First-principles data

Al2Fe3Si3O12 garnet
functional: HSE
remark: the magnetic order is undecided
largest local moment: 3.58 μB
volume magnetization μ0M: 0.24 T
energetic preference for ferromagnetism over the lowest-lying alternative ordering: -2 meV per magnetic atom

Cr5C4 (I4/m)
functional: r²SCAN
largest local moment: 2.08 μB
volume magnetization μ0M: 0.43 T
absolute DOS spin polarization at EF: 47 %
energetic preference for ferromagnetism over the lowest-lying alternative ordering: -44 meV per magnetic atom

Nb6Ba4O13 (I4mm)
functional: r²SCAN
largest local moment: 0.22 μB
volume magnetization μ0M: 0.03 T
absolute DOS spin polarization at EF: 16 %
energetic preference for ferromagnetism over the lowest-lying alternative ordering: 6 meV per magnetic atom

TiNiTeO6 (P-31c)
functional: r2SCAN+U
largest local moment: 1.76 μB
volume magnetization μ0M: 0.00 T
energetic preference for ferromagnetism over the lowest-lying alternative ordering: -4 meV per magnetic atom

iron (Cm)
functional: r²SCAN
largest local moment: 3.24 μB
volume magnetization μ0M: 2.54 T
absolute DOS spin polarization at EF: 62 %
energetic preference for ferromagnetism over the lowest-lying alternative ordering: 11 meV per magnetic atom
experimental value: Fe (bcc, Im-3m): saturation magnetisation = 2.16 T (293 K); Fe (fcc, Fm-3m): ordered moment = 0.7 μB (for Fe, metastable fcc phase)

Ru2CsO6 (Fd-3m)
functional: r²SCAN
largest local moment: 1.03 μB
volume magnetization μ0M: 0.00 T
absolute DOS spin polarization at EF: 0.00 %
energetic preference for ferromagnetism over the lowest-lying alternative ordering: -45 meV per magnetic atom

Mn2Pb2O7 (Fd-3m)
functional: r²SCAN
largest local moment: 2.43 μB
volume magnetization μ0M: 0.38 T
absolute DOS spin polarization at EF: 64 %
energetic preference for ferromagnetism over the lowest-lying alternative ordering: 44 meV per magnetic atom

TcBaO3 (Pm-3m)
functional: r²SCAN
largest local moment: 1.50 μB
volume magnetization μ0M: 0.00 T
energetic preference for ferromagnetism over the lowest-lying alternative ordering: -413 meV per magnetic atom

AgBi16Zr15O56 (P1)
functional: r²SCAN
remark: the magnetic order is undecided
largest local moment: 0.40 μB
volume magnetization μ0M: 0.01 T

FeAu (P4/nmm)
functional: r²SCAN
largest local moment: 3.04 μB
volume magnetization μ0M: 1.17 T
absolute DOS spin polarization at EF: 60 %
energetic preference for ferromagnetism over the lowest-lying alternative ordering: 14 meV per magnetic atom
experimental value: FeAu (P4/mmm): ordered moment = 2.5 μB (film, for Fe)

Fe4SiSb2 (I4/mcm)
functional: r²SCAN
largest local moment: 2.34 μB
volume magnetization μ0M: 0.95 T
absolute DOS spin polarization at EF: 41 %
energetic preference for ferromagnetism over the lowest-lying alternative ordering: 11 meV per magnetic atom

Mn2FeRu5 (Amm2)
functional: r²SCAN
largest local moment: 3.37 μB
volume magnetization μ0M: 0.11 T
absolute DOS spin polarization at EF: 3 %
energetic preference for ferromagnetism over the lowest-lying alternative ordering: -200 meV per magnetic atom

Nb3Cs2Sb3 (P-6m2)
functional: r2SCAN+rVV10
remark: the magnetic order is undecided
largest local moment: 0.30 μB
volume magnetization μ0M: 0.00 T
absolute DOS spin polarization at EF: 0.00 %
energetic preference for ferromagnetism over the lowest-lying alternative ordering: -1 meV per magnetic atom

ReHg7P16 (Amm2)
functional: r2SCAN+rVV10
remark: the magnetic order is undecided
largest local moment: 0.87 μB
volume magnetization μ0M: 0.00 T
absolute DOS spin polarization at EF: 0.00 %

1T-MnO2 (P-3m1)
functional: r2SCAN+rVV10
largest local moment: 2.53 μB
volume magnetization μ0M: 0.00 T
energetic preference for ferromagnetism over the lowest-lying alternative ordering: -0.7 meV per magnetic atom
experimental value: MnO2 (rutile, P42/mnm): ordered moment = 2.34 μB (for Mn, neutron scattering)

SnFeNb (F-43m)
functional: r²SCAN
largest local moment: 1.80 μB
volume magnetization μ0M: 0.21 T
absolute DOS spin polarization at EF: 100 %
energetic preference for ferromagnetism over the lowest-lying alternative ordering: 14 meV per magnetic atom